Calculated properties

SCAN predicts that ordered MoS1.5Se0.5 (Pm) has a calculated electronic band gap of 0.96 eV. Experimentally, MoS1.5Se0.5 (alloy, P63/mmc) has an optical gap of 1.79 eV (1 layer, photoluminescence).
HSE06@PBE gives a two-dimensional crystal of arsenic nitride (Cmc21) (2 layers) a calculated electronic band gap of 2.39 eV.